{"formula": "ullmannite-type NiSbSe", "xc": "r²SCAN", "volume [Å³ per atom]": 18.9, "experiment": "volume = 18.79 Å³/atom (diffraction)"}
{"formula": "MgAlO(PO4)", "sg": "P21/c", "xc": "r²SCAN", "volume [Å³ per atom]": 12.4}
{"formula": "FeKCl₃", "sg": "Pnma, #62", "xc": "r2SCAN+U", "volume [Å³ per atom]": 23.9, "experiment": "volume = 23.71 Å³/atom (diffraction)"}
{"formula": "NbKS₂", "sg": "P6₃/mmc, #194", "xc": "r²SCAN", "volume [Å³ per atom]": 20.2, "experiment": "volume = 19.65 Å³/atom (diffraction)"}
{"formula": "GeTe", "sg": "R3̄m, #166", "xc": "r2SCAN+rVV10", "volume [Å³ per atom]": 28.5, "experiment": "GeTe (Fm-3m): volume = 26.81 Å³/atom (diffraction)"}
{"formula": "RhMn₃H", "sg": "P6₃/mmc, #194", "xc": "r²SCAN", "volume [Å³ per atom]": 11.6}
{"formula": "Al₂GaP₃", "sg": "Cmc2₁, #36", "xc": "r2SCANh", "volume [Å³ per atom]": 20.4}
{"formula": "AlLaS₃", "sg": "Pnma, #62", "xc": "PBE", "volume [Å³ per atom]": 20.9}
{"formula": "Hg₃Te₂I₂", "sg": "R32, #155", "xc": "rev-vdW-DF2", "volume [Å³ per atom]": 36.9, "experiment": "Hg3Te2I2 (C2/c): volume = 34.77 Å³/atom (diffraction)"}
{"formula": "AgAsSe₂", "sg": "C2/c, #15", "xc": "r²SCAN", "volume [Å³ per atom]": 23.1, "experiment": "AgAsSe2 (R-3m): volume = 22.54 Å³/atom (diffraction)"}
{"formula": "BeFeF4", "sg": "I-4", "xc": "r2SCAN+U", "volume [Å³ per atom]": 16.9}
{"formula": "Cu₅LuS₄", "sg": "P2₁/m, #11", "xc": "HSE06", "volume [Å³ per atom]": 17.3}
{"formula": "Ta₂Hf₂Si₂O₁₃", "sg": "C2, #5", "xc": "PBE", "volume [Å³ per atom]": 14.6}
{"formula": "Mn₆Cs₃Te₈", "sg": "C2, #5", "xc": "PBE", "volume [Å³ per atom]": 36.4}
{"formula": "LiGeI₃", "sg": "P3m1, #156", "xc": "r2SCAN+rVV10", "volume [Å³ per atom]": 34.2}
{"formula": "ReOsAl3Si", "sg": "P4/mmm", "xc": "r²SCAN", "volume [Å³ per atom]": 13.7}
{"formula": "LaAu3O3", "sg": "R-3c", "xc": "r²SCAN", "volume [Å³ per atom]": 18.1}
{"formula": "Cr₂Tl₆O₇", "sg": "P6̄, #174", "xc": "r²SCAN", "volume [Å³ per atom]": 20.4}
{"formula": "IrCoTi₆", "sg": "Pm3̄, #200", "xc": "PBE", "volume [Å³ per atom]": 15.3}
{"formula": "Be₃Re₂B", "sg": "P6₃/mmc, #194", "xc": "PBE", "volume [Å³ per atom]": 9.5}
{"formula": "TiSrGe", "sg": "P4/nmm, #129", "xc": "PBE", "volume [Å³ per atom]": 27.9}
{"formula": "CrBiS₃", "sg": "Pnma, #62", "xc": "r²SCAN", "volume [Å³ per atom]": 21.1}
{"formula": "Tl2TeCl6", "sg": "Fm-3m", "xc": "r2SCAN+rVV10", "volume [Å³ per atom]": 27.8, "experiment": "volume = 28.68 Å³/atom (diffraction)"}
{"formula": "Cs3MnO4", "sg": "P21/m", "xc": "r2SCAN+U", "volume [Å³ per atom]": 23.8}